r2SCAN+rVV10+SOC run on Ta₂NbRu₆Pt₃ (No. 12), at 6 GPa finished: density of states within about 0.4 eV of the Fermi level = 0.663 states/eV per atom
r2SCAN run on wurtzite-derived Zn₂PN₃ finished: longest distance from N to its first shell of neighbours = 1.722 Å
LDA run on IrNiSi (No. 131) finished: volume = 13.3 Å³ per atom
SevenNet-0 (machine-learned potential) run on Ge₃PO₄F₃ (No. 1) finished: bulk modulus = 10 GPa
r2SCAN run on CaAlSi (No. 129) finished: formation energy = -0.35 eV per atom
r2SCAN run on ordered CsNa₀.₇₅Li₀.₂₅Se (No. 121) finished: mean electron effective mass = 0.27 electron masses
GFN1-xTB (tight binding) run on 2H-WSe₂, +4.5% shear strain between [11-20] and [0001] finished: calculated smallest direct gap = 1.966 eV [experiment: unstrained WSe2 (P63/mmc): smallest direct gap 1.62 eV (spectroscopic ellipsometry)]
HSE06 run on Sr₃Zn₃BiAs₂H₃ (No. 146), at 7.5 GPa finished: lowest optical phonon at the zone centre (negative if imaginary) = 78.28 cm⁻¹
GFN1-xTB (tight binding) run on ordered AlP₀.₂₅As₀.₅Sb₀.₂₅ (No. 121) finished: lowest optical phonon at the zone centre (negative if imaginary) = 43.80 cm⁻¹
HSE06 run on YMn₂Ga₂C (No. 123) (remark: without LO-TO splitting) finished: highest zone-center phonon frequency = 521 cm⁻¹
PET-MAD-S 1.6+D3(BJ) (machine-learned potential) run on SnPtS₂Se₂ (No. 12) finished: volume = 22.9 Å³ per atom
MACE-MPA-0 (machine-learned potential) run on Al₄N₃P (No. 156), at 3 GPa (remark: without LO-TO splitting) finished: highest zone-center phonon frequency = 757 cm⁻¹
PBEsol run on CaSnAs₂O₈ (No. 12) finished: volume = 13.6 Å³ per atom
PBEsol run on ZnPbP₂ (No. 122) finished: volume = 23.5 Å³ per atom
BEEF-vdW run on NiIn₂ (No. 123) finished: bulk modulus = 68 GPa
r2SCAN run on VMnIrNi (Pmmm), +2% uniaxial strain along [100], other dimensions held (remark: doubtful; without LO-TO splitting) finished: highest zone-center phonon frequency = 271 cm⁻¹
WC run on La₂InS₄Cl (No. 12) finished: mean electron effective mass = 0.22 electron masses
HSE06 run on RbCrS₂ (No. 160) finished: lattice constant a = 3.664 Å, lattice constant c = 22.32 Å, density = 3.871 g/cm³, mean distance to the nearest neighbour = 2.650 Å, mean distance from S to its 3 nearest neighbours = 2.459 Å
MACE-MPA-0 (machine-learned potential) run on Ta2Ti4C3N3 (P3m1) (remark: without LO-TO splitting) finished: highest zone-center phonon frequency = 703 cm⁻¹
HSE06 run on In₃B₂AsSb₄ (No. 160) (remark: doubtful) finished: calculated band gap = 0.25 eV
PBEsol run on ordered Ba₁.₅Ca₀.₅SnBi (No. 69) finished: bulk modulus = 34 GPa
PET-MAD-S 1.6 (machine-learned potential) run on ordered BeZnTe₀.₅Se₁.₅ (No. 5) finished: volume = 21.1 Å³ per atom
PBEsol run on ordered CuS₀.₅Te₀.₅ (No. 115) finished: density of states within about 0.2 eV of the Fermi level = 0.585 states/eV per atom, mean Fermi velocity = 4.937 10⁵ m/s
SCAN run on ordered YClI₁.₅Br₀.₅ (No. 1) (remark: doubtful: it includes the strain energy of another functional's geometry) finished: energy of mixing from YClBr2 and YClI2 in the C2/m structure = 1.366 meV/atom